First-principles data

Crystal & Symmetry & Case & expt. & Theory & Result \\
\hline
SrHfH$_{6}$ & #166 & - & - & PET-OMat-S (machine-learned potential) & atomic volume 8.5 Å^3/atom \\
ZrSiO$_{4}$ & #113 & - & ZrSiO4 (I41/amd): volume 10.86 Å³/atom (diffraction) & PBEsol & atomic volume 10.2 Å^3/atom \\
LaScAl$_{2}$O$_{6}$ & #155 & - & - & PW91 & effective mass of electrons 2.09 mₑ \\
Si$_{9}$C & #44 & [001], [010] shear strain component = +6.75% & - & PBEsol & N(E) within ~0.2 eV of E$_{F}$ 0.056 states/eV per atom; ΔE vs. the undeformed cell 20.98 meV per atom; τ 5.588 GPa \\